- cubic ZrOS: MACE-MPA-0 (machine-learned potential) VRH shear modulus G 51.81 GPa, E_VRH 138.4 GPa, elastic stiffness c11 204.1 GPa, elastic stiffness c12 108.3 GPa, elastic stiffness c44 54.59 GPa, VRH Poisson's ratio 0.336
- orthorhombic ordered In0.25Ga0.25Al0.5Sb [No. 25], under 1 GPa pressure: PBEsol lattice parameter along the a axis 4.387 angstrom, cell parameter along the b axis 8.791 angstrom, lattice parameter c 6.176 angstrom, theoretical density 5.058 g/cm3, average nearest-neighbor distance 2.659 angstrom, minimum first-shell coordination distance d_min of Sb 2.628 angstrom
- monoclinic SnIn4Ni5 [No. 8]: r2SCAN volume 16.6 Å3/atom
- orthorhombic PbAs2S4 [No. 62], under 3 GPa pressure: PBE maximum first-shell As–neighbour separation r_max 2.649 angstrom, relative change in volume ΔV/V0 -9.796 %
- ScYAl2O6 [R32]: SCAN (remark: doubtful: it includes the strain energy of another functional's geometry) formation energy from the elements -3.63 eV atom⁻¹
- CrTaS2Se2 [P3m1], +1.5% biaxial strain in the (0001) plane, other dimensions held: rev-vdW-DF2 density of electronic states g(E) within roughly 0.2 eV on either side of the Fermi level 0.571 states/eV per atom, total energy per atom referenced to zero strain 5.683 meV/atom, mean in-plane stress σ∥ (positive = tensile) 3.148 GPa
- TiHfCN [R3m]: MACE-MPA-0 (machine-learned potential) volume 11.0 Å3/atom
- cubic SrTiO3 [Pm-3m], at 12 GPa: HSE03 theoretical lowest direct band-gap energy E_dir 3.420 eV [observed: SrTiO3 (Pm-3m) at ambient pressure: smallest direct gap 3.85 eV (spectroscopic ellipsometry at room temperature)]
- Au5Sn [R32], -2.25% biaxial strain in the (0001) plane, other dimensions held: PBE average nearest-neighbor distance 2.897 angstrom, minimum first-shell coordination distance d_min of Sn 2.914 angstrom, maximum first-shell Sn–neighbour separation r_max 2.984 angstrom
- hexagonal WNbSi [No. 189]: PBEsol VRH shear modulus G 124.2 GPa, E_VRH 319.0 GPa, elastic stiffness c11 408.6 GPa, elastic stiffness c12 171.8 GPa, elastic stiffness c13 179.3 GPa, elastic stiffness c33 344.7 GPa
- YI3, two-dimensional structure: PBE me* 1.36 m₀
- trigonal ScGe2InTe5 [No. 156]: rVV10 volume 30.3 Å3/atom
- orthorhombic Ge2InSb3Se8 [No. 21]: PET-OMat-S (machine-learned potential) volume 26.4 Å3/atom
- trigonal MoW2S9 [No. 164]: PBEsol volume 24.9 Å3/atom
- antifluorite Li2S [No. 225]: PBE reciprocal of the direction-averaged inverse hole effective mass 0.732 m₀
- B11 AgTi [No. 129], under biaxial strain of +0.75% in the (001) plane: PBE lattice parameter along the a axis 2.934 angstrom, lattice parameter c 8.164 angstrom, theoretical density 7.361 g/cm3, average nearest-neighbor distance 2.864 angstrom, minimum first-shell coordination distance d_min of Ag 2.934 angstrom, maximum first-shell Ag–neighbour separation r_max 2.957 angstrom [observed: unstrained AgTi (P4/nmm): a = 2.903 Å]
- stannite SnCdCu2S4 [No. 121], under biaxial strain of -2.4% in the (001) plane: r2SCAN strain component in the direction normal to (001) 3.186 %
- trigonal AlBNP [No. 156], under biaxial strain of +1% in the (0001) plane: LDA volume 11.4 Å3/atom
- monoclinic Fe6Ru [No. 12], under uniaxial strain of +1.5% in the [010] direction: PBEsol net spin moment 2.03 μB/atom
- ZnSe: PBE+D3(BJ) VRH shear modulus G 27.34 GPa, E_VRH 71.64 GPa, elastic stiffness c11 85.06 GPa, elastic stiffness c12 51.76 GPa, elastic stiffness c44 38.12 GPa [observed: shear modulus 29.1 GPa, Young's modulus 69 GPa, C11 81 GPa (cubic ZnS structure), C12 50.6 GPa (zinc blende), C44 39.84 GPa (cubic, single crystal, 300 K, ultrasonic)]
- rocksalt YSe: PBEsol volume 23.0 Å3/atom [observed: volume 23.19 Å³/atom (diffraction)]
- tetragonal Nb3TiCN3 [No. 123], under biaxial strain of -2% in the (001) plane: r2SCAN mean in-plane stress σ∥ (positive = tensile) -16.06 GPa
- rhombohedral ScLuPCl [No. 160]: SevenNet-0 (machine-learned potential) lowest zone-center optical phonon frequency (negative if imaginary) 103.3 cm-1
- monoclinic CoFe3B4 [No. 6], ε = -3.6% along [010], all other strain components zero: PBEsol density of electronic states g(E) within roughly 0.2 eV on either side of the Fermi level 0.655 states/eV per atom, spin polarization near EF -71.29 %, largest atomic spin magnetic moment 1.182 μ_B, uniaxial stress (+ tensile, − compressive) -19.01 GPa